First-principles data

Crystal	Symmetry	Case	Theory	Remark	Result	experiment
SnSi5	Imm2	-	LAK	doubtful: it includes the strain energy of another functional's geometry	formation energy 0.11 eV per atom	-
Ga2NP	P3m1	S substituting for P, under -4.5% of biaxial strain in the (0001) plane, 11.1% S	GGA-PBEsol	-	density of states within about 0.4 eV of the Fermi level 0.098 states/eV per atom	-
MgZn3O4	No. 8	(010) facet, 6.5 Å film	HSE06@PBE	-	calculated smallest direct gap 3.572 eV	Mg0.25Zn0.75O (alloy, wurtzite, P63mc): band gap 3.8 eV (film, 300 K, optical absorption)
SnPtTeSSe2	-	2D slab	GGA-PBEsol	-	lattice constant a 3.783 Å; lattice constant b 6.544 Å; mean distance to the nearest neighbour 2.510 Å; height between the outermost atoms 3.022 Å; mean distance from Pt to its 6 nearest neighbours 2.540 Å	-
Bi2InSbTe6	-	neutral Bi vacancy (site 1 of 2) in a sheet, 20-atom cell	GGA-PBE	doubtful: the moment doesn't fit the electron count, so bands are partly filled on this k-mesh	net spin moment of the cell 0.555 μB; largest spin moment on one atom 0.087 μB	-
rock-salt ZnO	Fm-3m	(001) surface, 6.4 Å film	PBE+D3(BJ)	-	surface energy 0.98 J/m²	-
Sb2Te3	No. 166	2D slab, 1 layer	LDA	-	ionization energy 5.13 eV	-
NbNiAl2	No. 119	-	GGA-PBE	doubtful: it includes the strain energy of another functional's geometry	formation energy -0.27 eV per atom	-
GdAgS2	No. 160	(11-20) facet, 6.6 Å film	GGA-PBE	-	surface energy 0.43 J/m²	-
B1 AlN	-	-	LDA	-	volume 8.1 Å³ per atom	AlN (P63mc): volume 10.43 Å³/atom (diffraction)
Sn2Si4C5Ge	No. 8	neutral carbon vacancy (VC) (site 4 of 5), 36-atom cell, from the pure elements	PET-OMAD-S (machine-learned potential)	-	formation energy 1.92 eV	-
Si2CGe	P3m1	neutral C-on-Si antisite (next to 4 Ge), 32-atom cell, from the pure elements	GGA-PBE	-	formation energy 0.53 eV	-
La4N3HF2	No. 6	-	GGA-PBE	-	electron effective mass 1.09 electron masses	-
Sb8SeS11	No. 6	-	PBE+D3(BJ)	-	hole mass (harmonic mean over directions) 1.013 m_e; energy of mixing from Sb2Se3 and Sb2S3 in the Pnma structure 0.998 meV/atom	-
In3GaTe2SeS	-	2D slab	HSE	doubtful: it includes the strain energy of another functional's geometry	energy of mixing from In4Te2SeS and Ga4Te2SeS as such sheets 6.758 meV/atom	-
PdSb2	No. 15	(001) facet, 9.0 Å film	LDA	doubtful: it includes the strain energy of another functional's geometry	surface energy 0.95 J/m²	-
Sn2S3Se	No. 11	2D slab, 2 layers	LDA	-	electron affinity 5.51 eV	-
GeSn2N4	P21/m	-	SevenNet-l3i5 (machine-learned potential)	-	volume 15.8 Å³ per atom	-
Ta2WN3	P-62m	-	PET-MAD-S 1.6 (machine-learned potential)	-	lowest optical phonon at the zone centre (negative if imaginary) 145.4 cm⁻¹	-
TiAl3	No. 12	tantalum dopant on a titanium site (TaTi), 1 in 8	r²SCAN	-	density of states within about 0.4 eV of the Fermi level 0.331 states/eV per atom	-
WMo	No. 74	(001) facet, 17.8 Å film	r²SCAN	-	work function 4.73 eV	-
ε-InSe	No. 187	2D slab, 3 layers	vdW-DF2	-	electron affinity 4.87 eV	InSe (layered, R3m): electron affinity 4.45 eV (few layers)
LaSiGeNbO8	No. 119	-	MACE-MPA-0 (machine-learned potential)	-	shear modulus (Hill average) 36.57 GPa; Young's modulus (Hill average) 101.3 GPa; elastic constant C11 222.2 GPa; elastic constant C12 53.53 GPa; elastic constant C13 105.7 GPa; elastic constant C33 440.0 GPa	-
La2Bi	No. 139	-	AM05	-	density of states within about 0.2 eV of the Fermi level 1.338 states/eV per atom	-
D024 HfPt3	P63/mmc	Y substituting for Hf (site 1 of 2), 1 in 8	r²SCAN	-	density of states within about 0.4 eV of the Fermi level 0.337 states/eV per atom	-
InSbSeTe2	No. 160	2D slab, 3 layers	rev-vdW-DF2	doubtful	work function 4.53 eV	-
AlInGaTe2S2	No. 6	-	GGA-PBE	doubtful: the cell and its end members may not have kept one structure	energy of mixing from In2GaTe2S2 and Al2GaTe2S2 in the Pm structure 12.35 meV/atom	-
NaAgCO3	No. 194	-	MACE-MPA-0+D3(BJ) (machine-learned potential)	-	volume 12.9 Å³ per atom	-
InGaAl2N4	No. 8	(010) facet, 4.9 Å film	LDA	-	electron affinity 4.58 eV	-
α-ZrSi	-	(001) facet, 5.3 Å film	r²SCAN	-	mean distance to the nearest neighbour 2.564 Å; distance between the film's outermost nuclei 4.128 Å; shortest distance between two atoms 2.406 Å	-
CdZn2Te3	I-4m2	(100) surface, 11.0 Å film	GGA-PBEsol	-	ionization energy 5.14 eV	-
Hf	Cmcm	-	revTPSS	-	density of states within about 0.4 eV of the Fermi level 0.895 states/eV per atom	-